Calculated properties

1. copper manganite in Fd-3m, No. 227, moments at tetrahedral angles: WC net spin moment 0.00 Bohr magnetons per atom
2. Rb2MnFeC6N6 in Fm-3m, No. 225, uniaxial strain ∥ [111]: +0.5%: AM05 net spin moment 0.06 Bohr magnetons per atom
3. UAsSe in P4/nmm, No. 129: PBEsol+SOC net spin moment 0.57 Bohr magnetons per atom [expt.: saturation moment per atom = 0.43 μB (4.2 K, spontaneous moment from easy-axis magnetisation)]
4. Nb2Co7 in C2/m, No. 12, biaxially strained by -1.6% in the (100) plane: r2SCAN meta-GGA net spin moment 0.98 Bohr magnetons per atom